DFT results

When Sc2TiSnO7 (Cm, no. 8) is calculated with HLE16 (remark: doubtful), the average electron effective mass is 3.09 m₀.

We ran DFT (PBEsol) on BaTaNbO6 (Cm, no. 8) (-0.75% uniaxial strain along [001]) and found that its computed band gap E_g is 3.55 eV.

We ran PET-OMAD-S (machine-learned potential) on MgBeSi2P4 (I-4, no. 82) and found that its E_f is -0.35 eV atom⁻¹.

When zinc germanate (Zn2GeO4) (Imma, no. 74) is calculated with r²SCAN+D3(BJ), the E_f is -1.73 eV atom⁻¹.

When Ba3Lu2O7 (I4/mmm, no. 139) is calculated with r2SCAN meta-GGA (remark: without LO-TO splitting), the top zone-centre optical mode is 537 cm^-1.

When HgCd4Se5 (R3m, no. 160) is calculated with DFT (PBEsol), the volume per atom is 28.3 Å^3/atom.

We ran HSE06 hybrid DFT on Ga4NP2As (R3m, no. 160) (at 6 GPa) and found that its volume per atom is 17.6 Å^3/atom.

When orthorhombic NiGe (Pnma) (-1% uniaxial strain along [001]) is calculated with PET-OMAD-S (machine-learned potential), the softest optical mode frequency at q = 0 (negative if unstable) is 104.5 cm^-1.

We ran DFT (PBEsol) on α-MgH2 (P42/mnm) (at 1.5 GPa) and found that its volume per atom is 9.7 Å^3/atom. When MgH2 (P42/mnm) at ambient pressure is measured, the volume is 10.27 Å³/atom (diffraction).

We ran N12 on Zr2NiPb (P21/m, no. 11) and found that its DOS within ~0.2 eV of E_F is 1.094 states/eV per atom.

When NaAlTe2 (P-3m1, no. 164) is calculated with r2SCAN meta-GGA, the directionally averaged lattice thermal conductivity κ_L at room temperature is 2.274 W/m-K, the lattice thermal conductivity perpendicular to the c axis at room temperature is 2.816 W/m-K, the c-axis phonon thermal conductivity κ_ph at room temperature is 1.189 W/m-K and the average κ_L at room temperature (isotopically pure) is 2.298 W/m-K.

When ZrAuZn2 (F-43m) is calculated with DFT (PBEsol) (remark: without LO-TO splitting), the top zone-centre optical mode is 190 cm^-1.

When Ti2InGa (P4/mmm) is calculated with PET-OMat-S (machine-learned potential), the softest optical mode frequency at q = 0 (negative if unstable) is 97.17 cm^-1.

We ran HISS on CaZnAl (P-62m) and found that its volume per atom is 21.7 Å^3/atom.

We ran DFT (PBEsol) on W2Nb (Cmmm) (remark: without LO-TO splitting) and found that its top zone-centre optical mode is 259 cm^-1.

We ran OFR2 on NiPdIn4 (P4/mmm) and found that its computed band gap E_g is 0.00 eV.

We ran r²SCAN+SOC on La2NiZn (Amm2, no. 38) (+3% biaxial strain in the (001) plane, other dimensions held) and found that its computed band gap E_g is 0.00 eV.

We ran PET-OMat-S+D3(BJ) (machine-learned potential) on Hf2ZrTiS4Se4 (C2/m, no. 12) and found that its volume per atom is 22.2 Å^3/atom.

We ran HSE12s on Ti3Zn (P63/mmc, no. 194) and found that its volume per atom is 16.3 Å^3/atom.

We ran HSE06 hybrid DFT on In7As2Sb5 (R3m, no. 160) (+0.75% uniaxial strain along [11-20]) and found that its volume per atom is 33.3 Å^3/atom.

When CsKAgSb (P21/m) (-2.4% biaxial strain in the (001) plane) is calculated with r2SCAN meta-GGA, the computed band gap E_g is 1.18 eV.

We ran r2SCAN meta-GGA on Ti4InSnC2 (P-6m2, no. 187) (on the lattice of Ti4InAlC2) and found that its DOS within ~0.2 eV of E_F is 0.358 states/eV per atom.

We ran r2SCAN meta-GGA on CsRbSrSe2O8 (R3m, no. 160) and found that its volume per atom is 17.1 Å^3/atom.

When TiHf3S5Se3 (P3m1, no. 156) is calculated with DFT (PBEsol) (remark: doubtful: it includes the strain energy of another functional's geometry), the E_f is -1.47 eV atom⁻¹.